Simulation summary

| crystal | space group | system | functional | remark | result | measured |
|---|---|---|---|---|---|---|
| SnC (tin monocarbide) | P42/mnm, no. 136 | +1% uniaxial deformation along [001], cell otherwise fixed | PBEsol | - | E_strain 1.427 meV atom⁻¹; longitudinal stress in uniaxial tension (+) or compression (−) 2.712 GPa | - |
| Mn2RhB2 | Cmmm | +3% shear strain between [010] and [001] | r2SCAN | - | lowest optical-branch frequency at the BZ center (negative for an imaginary mode) 195.7 cm⁻¹ | - |
| Ba2MgSeO6 | Fm-3m, no. 225 | - | HSE06 | - | calculated VBM–CBM gap 2.9 eV | - |
| KAgZnS2 | P2/c | on the lattice of KAgCdS2 | r²SCAN+D4+SOC | - | calculated VBM–CBM gap 2.4 eV | - |
| chalcopyrite magnesium silicon arsenide | - | (001) plane strained biaxially by +3% | PBEsol | - | E_strain 7.326 meV atom⁻¹; mean biaxial stress (tension positive) 1.637 GPa | - |
| Mo2AlC MAX phase | P63/mmc, no. 194 | - | PBEsol | - | density of states within about 0.2 eV of the Fermi energy 0.485 states/eV per atom | - |
| VWC | P31m, no. 157 | - | r²SCAN+SOC | - | atomic volume 12 A^3/atom | - |
| AgPN2 | I-42d | - | LDA | - | orientationally averaged electronic relative permittivity ε_r,∞ 6.098; polarization-averaged long-wavelength refractive index 2.469; birefringence (n_e − n_o) -0.067 | - |
| B2Al3P2As3 | R3m, no. 160 | - | PET-MAD-S 1.6 (machine-learned potential) | - | enthalpy of formation -0.3 eV atom⁻¹ | - |
| ordered Ba0.5Ca0.5Te | R3m, no. 160 | keeping the BaSrTe2 lattice | PBEsol | - | calculated lowest direct band-gap energy E_dir 1.965 eV | - |
| Ag3AsS4 | I-42m | - | PBEsol | - | atomic volume 22 A^3/atom | Ag3AsS4 (Pmn21): volume = 22.33 Å³/atom (diffraction) |
| PtIn2 | Fm-3m, no. 225 | (111) in-plane biaxial strain of +2.4%, no out-of-plane cell relaxation | HSE06 | - | lowest optical-branch frequency at the BZ center (negative for an imaginary mode) 115.9 cm⁻¹ | - |
| BaCaLa2Rh | P4/mmm, no. 123 | - | LAK | doubtful: it includes the strain energy of another functional's geometry | enthalpy of formation -0.3 eV atom⁻¹ | - |
| CuInSnSe4 | I-4 | - | r²SCAN+D3(BJ) | - | calculated VBM–CBM gap 0.7 eV | CuInSnSe4 (tetragonal): band gap = 0.71 eV |
| Ta2BP | P63/mmc, no. 194 | - | PBEsol | - | lowest optical-branch frequency at the BZ center (negative for an imaginary mode) 102.2 cm⁻¹; ab-plane electron-phonon resistivity at room temperature 21.74 μΩ-cm; ρ_ph(300 K) along c 13.59 μΩ-cm; λ_ep 0.198; electronic MFP λ_e (T = 300 K) 15.49 nm | - |
| Au2HgGeTe4 | I-42m, no. 121 | - | HSE06 | - | atomic volume 32 A^3/atom | - |
| Ga2Al2As3Sb | C2, no. 5 | (001) in-plane biaxial strain of -3%, no out-of-plane cell relaxation | r²SCAN+rVV10 | - | calculated VBM–CBM gap 1.2 eV | - |
| Sn5SSe3Te | R3m, no. 160 | +1.5% uniaxial deformation along [0001], cell otherwise fixed | SevenNet-l3i5 (machine-learned potential) | doubtful: a control may not isolate what it is meant to, or may not be quite as described; without LO-TO splitting | highest phonon wavenumber at q = 0 (without LO–TO splitting) 198 cm⁻¹ | - |
| CuSiAsS | R3m, no. 160 | - | LDA | - | enthalpy of formation -0.3 eV atom⁻¹ | - |
| Sc2Ru4BCSi2 | Amm2, no. 38 | - | PBEsol | - | enthalpy of formation -0.6 eV atom⁻¹ | - |
| LiAgMoO4 | I-4 | - | PBEsol+U | - | calculated lowest direct band-gap energy E_dir 3.295 eV | - |
| Y2ZnPt3 | R-3m, no. 166 | - | PET-OMat-S (machine-learned potential) | without LO-TO splitting | highest phonon wavenumber at q = 0 (without LO–TO splitting) 241 cm⁻¹ | - |
| Ni2Al3 | I4/mmm, no. 139 | - | r2SCAN | - | lowest optical-branch frequency at the BZ center (negative for an imaginary mode) 152.4 cm⁻¹ | - |
| Fr2ZnF5 | P4/mmm, no. 123 | uniaxial strain ∥ [110]: -2% | r2SCAN | - | calculated VBM–CBM gap 0.0 eV | - |
| Li2CrOCl5 | Cm, no. 8 | - | SCAN | - | largest on-site spin moment 1.141 μB | - |
| Ir2PtAl4 | R-3m, no. 166 | - | r2SCAN | - | lowest optical-branch frequency at the BZ center (negative for an imaginary mode) 98.34 cm⁻¹ | - |
| ordered PdIn0.5Ga0.5 | Fm-3m, no. 225 | keeping the Pd2InAl lattice | HSE06 | - | density of states within about 0.2 eV of the Fermi energy 0.306 states/eV per atom; Fermi velocity averaged over the Fermi surface 11.25 10⁵ m/s | - |
| Lu2PdZnO6 | R-3 | - | PBEsol | - | bulk modulus B_0 125 GPa | - |
| alpha-AgGaO2 | R-3m | -1% biaxial strain in the (0001) plane | PBEsol | - | calculated lowest direct band-gap energy E_dir 1.815 eV | unstrained AgGaO2 (β, Pna21): band gap = 2.1 eV |
| Ru3Zr2Si | P-3m1 | - | r2SCAN | - | bulk modulus B_0 218 GPa | - |
| ordered CaSe0.25Te0.75 | Cmmm, no. 65 | - | mBJ | - | calculated lowest direct band-gap energy E_dir 2.142 eV | - |
| Zr5Cr | P4/mmm, no. 123 | - | PBEsol | without LO-TO splitting | highest phonon wavenumber at q = 0 (without LO–TO splitting) 195 cm⁻¹ | - |